{"compound": "monoclinic C3Hf2Zr2", "space_group": "C2/m, monoclinic", "method": "DFT (r2SCAN)", "absorption of a small sphere in water (400 to 700 nm) [μm²/μm³]": 15, "absorption of a small sphere in water (700 to 1350 nm) [μm²/μm³]": 6.9}
{"compound": "monoclinic F8MoNaPb2", "space_group": "P2/m, monoclinic", "method": "hybrid DFT (HSE06)", "calculated least direct gap [eV]": 3.49}
{"compound": "NaBaBiZrO6", "space_group": "F-43m", "method": "DFT (r2SCAN)", "mean electron effective mass [electron masses]": 0.36}
{"compound": "α-stannous sulfide", "method": "r²SCAN+rVV10 shifted to the HSE06 gap", "refractive index at long wavelengths": 3.52, "electronic permittivity": 12.4, "refractive index at 589 nm": 4.35, "birefringence at long wavelengths": 0.072, "birefringence at 589 nm": 0.536, "onset of direct absorption at 1 per μm [eV]": 1.42, "experiment": "electronic permittivity = 14 (single crystal, along c, 300 K, oscillator fit to polarised far-infrared reflectivity); SnS (Pnma): refractive index = 3.6 (single crystal, doped, infrared reflectivity)"}
{"compound": "orthorhombic Fe5Ir", "space_group": "Cmmm, orthorhombic", "method": "DFT (r2SCAN)", "states at the Fermi level [per eV per atom]": 0.47}
{"compound": "monoclinic MnMo8Nb2", "space_group": "C2/m, monoclinic", "method": "DFT (r2SCAN)", "mean Bader basin volume (Nb) [Å³]": 14.9, "mean Bader basin volume (Mo) [Å³]": 16.5, "mean Bader basin volume (Mn) [Å³]": 12.5}
{"compound": "rhombohedral Mg2Rh4SnY", "space_group": "R-3m, rhombohedral", "method": "DFT (r2SCAN)", "colour CIELAB (L*)": 77, "colour CIELAB (a*)": -3, "colour CIELAB (b*)": 4, "colour CIELAB (C*)": 5}
{"compound": "Y3Pt2Si4", "space_group": "C2/m", "method": "DFT (r2SCAN)", "bulk modulus [GPa]": 117}
{"compound": "orthorhombic BaHo2O5Zn", "space_group": "Pnma, orthorhombic", "method": "DFT (r2SCAN)", "elastic constant (C11) [GPa]": 256, "elastic constant (C12) [GPa]": 75.3, "elastic constant (C13) [GPa]": 104, "elastic constant (C22) [GPa]": 313, "elastic constant (C23) [GPa]": 73.2, "elastic constant (C33) [GPa]": 225}
{"compound": "cubic Al3BaFe", "space_group": "Pm-3m, cubic", "method": "DFT (r2SCAN)", "colour CIELAB (L*)": 77, "colour CIELAB (a*)": -5, "colour CIELAB (b*)": 5, "colour CIELAB (C*)": 7}
{"compound": "Ca2WMoO6", "space_group": "P21/c", "method": "r²SCAN+U", "volume [Å³ per atom]": 12.2}
{"compound": "Ca2RhPtP2", "space_group": "Pmc21", "method": "DFT (r2SCAN)", "plasma frequency [eV]": 2.64, "rms Fermi velocity [×10⁵ m/s]": 2.67, "resistivity times mean free path [×10⁻¹⁶ Ω m²]": 20.8, "lowest plasma frequency [eV]": 1.93, "highest plasma frequency [eV]": 3.29, "resistivity times mean free path along best axis [×10⁻¹⁶ Ω m²]": 14.4}